DFT results

Within PBEsol, Ni<sub>2</sub>GaSi in P4/mmm is found to have an elastic constant C<sub>13</sub> of 150.3 GPa, an elastic constant C<sub>33</sub> of 211.3 GPa, an elastic constant C<sub>44</sub> of 64.76 GPa, a ħω_p (directional average) of 5.912 eV, a ħω_p,ab of 6.347 eV and a Drude ħω_p (c-axis component) of 4.928 eV.
LiPbBr<sub>3</sub> in P2<sub>1</sub>/m was studied in GAM, where its theoretical bandgap equals 2.99 eV.
chalcopyrite MgSiAs<sub>2</sub> (-1% biaxial strain parallel to (110)) was studied in r²SCAN, where its V/N equals 23.1 A^3/atom.
As measured, CsGeI3 (R3m) has a volume of 42.79 Å³/atom (293 K, diffraction). Within WC, rhombohedral CsGeI<sub>3</sub> is found to have a V/N of 40.2 A^3/atom.
Within LDA, Ni<sub>3</sub>Cu in P4/mmm is found to have an electronic density of states near the Fermi level (within about 0.2 eV) of 1.351 states/eV per atom, a ⟨v<sub>F</sub>⟩ of 2.263 10⁵ m/s, a spin polarisation near the Fermi level of -70.27 % and a max. atomic spin moment m<sub>s</sub> of 0.591 μB.
TiIr in Cmmm was studied in HSE06, where its electronic density of states near the Fermi level (within about 0.2 eV) equals 0.324 states/eV per atom, its ⟨v<sub>F</sub>⟩ equals 3.983 10⁵ m/s, its Voigt–Reuss–Hill shear modulus equals 89.13 GPa, its modulus of elasticity (Hill average) equals 239.2 GPa, its Poisson's ratio from the Hill-averaged bulk and shear moduli equals 0.342 and its v<sub>L</sub> (polycrystal) equals 5.235 km s⁻¹.
Within HSE06, Cu<sub>2</sub>InScO<sub>4</sub> in P2/m is found to have a theoretical direct band gap of 2.849 eV.
Within r²SCAN, YZn<sub>2</sub>Ga in Amm2 is found to have a formation energy of -0.50 eV atom⁻¹.
HfTeSe in C2/m (+1.5% biaxial strain parallel to (100)) was studied in MS-PBEl (remark: doubtful: the gap is so narrow that the bands may be crossed or inverted), where its theoretical bandgap equals 0.13 eV.
Within r²SCAN, In<sub>2</sub>BP<sub>3</sub> in I-4m2 (+3% axial strain along [001] at fixed cross-section) is found to have a nearest-neighbor distance averaged over all atoms of 2.341 Å, a minimum distance from P to its nearest neighbors of 2.169 Å and a maximum distance from P to its first-shell neighbors of 2.513 Å.
NaGeCl<sub>3</sub> in R3c (+2.25% biaxial strain parallel to (0001)) was studied in GAM, where its lowest optical phonon frequency at Γ (imaginary shown as negative) equals 44.25 cm⁻¹, its mean high-frequency relative permittivity equals 2.764, its long-wavelength index of refraction (isotropic average) equals 1.663 and its n<sub>e</sub> − n<sub>o</sub> equals -0.034.
Ga8As7Sb in P-4m2 was studied in PBEsol, where its lowest optical phonon frequency at Γ (imaginary shown as negative) equals 61.42 cm⁻¹, its isotropic average of the lattice thermal conductivity tensor at room temperature equals 22.61 W m⁻¹ K⁻¹, its κ<sub>L</sub> (⊥ c, 300 K) equals 22.50 W m⁻¹ K⁻¹, its lattice thermal conductivity κ<sub>L</sub> along c at room temperature equals 22.84 W m⁻¹ K⁻¹ and its average lattice thermal conductivity of the isotopically pure crystal at room temperature equals 22.93 W m⁻¹ K⁻¹.
ordered Mg<sub>0.5</sub>Zn<sub>0.5</sub>Te in P-31m was studied in PBEsol, where its V/N equals 24.4 A^3/atom.
Within HSE06, Na<sub>3</sub>TeO<sub>3</sub>F<sub>3</sub> in R3 (pressure: 12 GPa) is found to have a theoretical bandgap of 5.25 eV.
Within PET-OMat-S (machine-learned potential), NbCuNi<sub>6</sub> in Cmmm (pressure: 8 GPa) is found to have a V/N of 11.3 A^3/atom.
Y<sub>2</sub>Mn<sub>2</sub>CoCuGe<sub>4</sub> in C222 was studied in optB88-vdW, where its magnetic moment per atom equals 0.69 μ_B/atom.
ordered MgS<sub>0.5</sub>Se<sub>0.5</sub> in P-4m2 was studied in LDA, where its V/N equals 23.5 A^3/atom.
Within WC, Pd4Si in Cmmm is found to have an electronic density of states near the Fermi level (within about 0.2 eV) of 0.445 states/eV per atom.
Experiment gives CdAs2 (I4122) a = 7.954, c = 4.678 Å (tetragonal, 300 K) and a density of 5.8 g/cm³ (directly measured). Within r²SCAN, CdAs<sub>2</sub> in I4<sub>1</sub>22 is found to have an a of 8.057 Å, a c of 4.706 Å, a calculated density of 5.702 g/cm³, a nearest-neighbor distance averaged over all atoms of 2.537 Å and an average bond length from Cd to its 4 closest atoms of 2.724 Å.
WRh2Cu in I4/mmm was studied in BEEF-vdW, where its V/N equals 14.1 A^3/atom.
Within r²SCAN, Y2TiAlC in P4/mmm is found to have a V/N of 20.2 A^3/atom.
Ga<sub>4</sub>B<sub>2</sub>As<sub>3</sub>Sb<sub>3</sub> in P3m1 (+0.5% biaxial strain parallel to (0001)) was studied in MACE-MPA-0 (machine-learned potential), where its V/N equals 23.2 A^3/atom.
Sr2Ca4TeSe5 in C2/m was studied in HSE06, where its calculated density equals 4.130 g/cm³, its nearest-neighbor distance averaged over all atoms equals 3.022 Å, its a equals 22.51 Å, its unit-cell edge length b equals 4.330 Å, its c equals 7.510 Å and its lattice parameter β (conventional cell) equals 109.5 degrees.
Within PBEsol, V<sub>2</sub>NbSb in Ama2 (remark: doubtful) is found to have an electron-phonon coupling strength λ of 0.330 and an electronic mean free path ℓ at room temperature of 3.887 nm.
Cu3Ag in I4/mmm (on the lattice of Pd3Ag) was studied in r²SCAN, where its nearest-neighbor distance averaged over all atoms equals 2.771 Å and its mean Cu-site bond distance (CN = 12) equals 2.796 Å.
Within SevenNet-l3i5+D3(BJ) (machine-learned potential), Tl2Ga2S3Se in R3m is found to have a V/N of 28.4 A^3/atom.
Within HISS, Ba<sub>3</sub>Ti<sub>2</sub>S<sub>7</sub> in I4/mmm (pressure: 1 GPa) (remark: doubtful) is found to have a theoretical direct band gap of 1.127 eV.
ordered Ag<sub>2</sub>Sn<sub>0.25</sub>Ge<sub>0.75</sub> in P1 was studied in SevenNet-l3i5 (machine-learned potential), where its v<sub>t</sub> (polycrystal) equals 0.863 km s⁻¹ and its θ<sub>D</sub> from the mean sound velocity equals 110.0 K.
Mg<sub>2</sub>MnRuAl<sub>2</sub> in Cmmm was studied in PBEsol, where its V/N equals 18.2 A^3/atom.
Within PET-OMat-S (machine-learned potential), ordered Ba<sub>0.5</sub>Sr<sub>0.5</sub>Mg<sub>2</sub>InGa in Amm2 is found to have a lowest optical phonon frequency at Γ (imaginary shown as negative) of 59.35 cm⁻¹.
Rb<sub>2</sub>LiIrF<sub>6</sub> in Fm-3m was studied in PET-OMAD-S (machine-learned potential), where its V/N equals 13.9 A^3/atom.
Sr2Cu in I4/mmm (on the lattice of Sr2Au) was studied in rMS-RPBEl (remark: doubtful), where its electronic density of states near the Fermi level (within about 0.2 eV) equals 0.989 states/eV per atom and its ⟨v<sub>F</sub>⟩ equals 3.940 10⁵ m/s.